Computed values

- tetragonal CsRb2RhO4 [I-4m2], uniaxial strain ε = -3% along [001]: HSE06 computed electronic band gap 1.29 eV
- hexagonal IrSb [P6_3/mmc]: PBEsol enthalpy of formation -0.19 eV atom⁻¹
- tetragonal Sr2MnNbO6 [I4/m]: r2SCAN onset of the high-absorption region (α ≥ 10/μm) 3.569 eV, R at 589 nm 16.74 %, index of refraction at 589 nm 2.382, optical constant k at λ = 589 nm 0.073, index of refraction at 193 nm 1.457, optical constant k at λ = 193 nm 1.061
- Mg2CdSnSe4 [C2]: r2SCAN density 5.371 g/cm^3, ⟨d_NN⟩ 2.779 angstrom, unit-cell parameter a 8.007 angstrom, unit-cell parameter b 16.05 angstrom, lattice parameter c 6.986 angstrom, conventional unit-cell parameter β 124.9 degrees
- trigonal SrCa3Cu4 [P3m1]: PBEsol C33 33.83 GPa, C44 9.10 GPa, Poisson's ratio (Hill) 0.307, v_L (polycrystal) 3.645 km s⁻¹, v_t (polycrystal) 1.924 km s⁻¹, Debye temperature (elastic) 214.4 K
- tetragonal SrPt2P2 [I4/mmm]: PBEsol enthalpy of formation -0.79 eV atom⁻¹
- Zr2PtS6 [P-3m1]: rev-vdW-DF2 VRH shear modulus G 29.60 GPa, aggregate Young's modulus Y (VRH) 71.87 GPa, C11 151.3 GPa, C12 34.52 GPa, C13 12.85 GPa
- monoclinic manganese(II) molybdate (MnMoO4) [C2/c], using the CuMoO4 cell parameters: HSE06 maximum spin magnetic moment on a single atom 4.175 Bohr magnetons
- Al2Ga2S5Se [C2], -0.75% biaxial strain in the (001) plane: HSE06 cell volume per atom 17.9 Å³ per atom
- rhombohedral PdPt2Si4 [R-3m], biaxial ε_∥ = -2.4%, (0001) plane: PBEsol cell volume per atom 15.3 Å³ per atom
- Ba2BiTaO6 [C2/m], -1.5% uniaxial strain along [010]: HSE06 computed electronic band gap 3.43 eV [observed: Ba2BiTaO6 (R-3): band gap = 3.2 eV (film, 40 nm, optical absorption)]
- NaHS [P4/nmm]: LDA computed direct gap E_g,dir 3.169 eV
- tetragonal CdZnTiSe4 [I-4]: PBEsol cell volume per atom 25.5 Å³ per atom
- rhombohedral CS14 [R-3m], pressure: 8 GPa: evGW0@r²SCAN computed electronic band gap 3.41 eV
- rhombohedral LuSiO [R-3m]: HSE06 (remark: doubtful: it includes the strain energy of another functional's geometry) enthalpy of formation -2.25 eV atom⁻¹
- Hf2OsAl3 [P63/mmc]: r2SCAN cell volume per atom 16.7 Å³ per atom
- K2CuC2O6 [Fdd2], at 3 GPa: r2SCAN maximum first-shell bond length around oxygen 1.308 angstrom, relative change in volume ΔV/V_0 -7.981 %
- Mn5NiCu4 [P3m1]: r2SCAN (remark: not the ground state; doubtful) cell volume per atom 13.2 Å³ per atom
- rhombohedral RbInS2 [R-3m], using the RbRhS2 cell parameters: HSE06 computed electronic band gap 3.56 eV
- monoclinic HfTi2Zn2Al2 [Cm], ordering with Cm symmetry, 50% of pairs unlike: HSE06 computed electronic band gap 0.00 eV
- monoclinic VSn3S2Se6 [P2/m]: r²SCAN+rVV10 density of states within about 0.4 eV of the Fermi energy 0.271 states/eV per atom, spin polarization near the Fermi level 65.08 %, maximum spin magnetic moment on a single atom 1.427 Bohr magnetons
- rhombohedral MnPb3S2Te2 [R-3m]: r2SCAN maximum spin magnetic moment on a single atom 4.507 Bohr magnetons
- monoclinic In4NP2As [Pm], biaxially strained by -3% in the (100) plane, cell otherwise fixed: PET-OMat-S (machine-learned potential) strain energy per atom 22.29 meV/atom, ⟨σ_∥⟩ (tension positive) -5.279 GPa
- monoclinic NaScAs2O7 [C2], biaxial ε_∥ = +2%, (001) plane: PBEsol cell volume per atom 13.5 Å³ per atom
- tetragonal Ti12Cu3Ni [I4/mmm], +2% uniaxial deformation along [110], cell otherwise fixed: r2SCAN density of states within about 0.4 eV of the Fermi energy 1.062 states/eV per atom, strain energy per atom 3.520 meV/atom, uniaxial stress (+ tensile, − compressive) 3.481 GPa
- monoclinic ScCoBC [Pm], ordering with Pm symmetry, 33% of pairs unlike: r2SCAN enthalpy of formation -0.36 eV atom⁻¹
- BaBi2 [C2/m]: MACE-MPA-0 (machine-learned potential) relative energy vs. the P21/m polymorph 56.23 meV/atom
- trigonal Fe5Si [P-3m1], biaxial ε_∥ = +1%, (0001) plane: PBEsol+DMFT maximum long-time d-shell magnetic moment in the paramagnetic phase 2.236 Bohr magnetons, maximum short-time (τ = 0) d-shell moment 2.551 Bohr magnetons
- monoclinic LiP3O8 [C2/m]: HSE06 (remark: doubtful: it relaxed to a cell whose proportions differ from the given one's by over 8%) enthalpy of formation -2.20 eV atom⁻¹
- hexagonal Ca4Nb2O9 [P6_3/m]: SevenNet-l3i5 (machine-learned potential) lowest optical-branch frequency at the BZ center (negative for an imaginary mode) -71.25 cm^-1
- tetragonal lanthanum monoantimonide (LaSb) [P4/mmm], using the PuSb cell parameters: HSE06 (remark: doubtful: it relaxed to a cell whose proportions differ from the given one's by over 8%) computed electronic band gap 0.00 eV [observed: unstrained LaSb (NaCl type, Fm-3m): band gap = 0 eV (a metal, no gap)]
- orthorhombic CaFeSi2 [Cmcm]: BEEF-vdW density of states within about 0.2 eV of the Fermi energy 0.722 states/eV per atom, maximum spin magnetic moment on a single atom 0.924 Bohr magnetons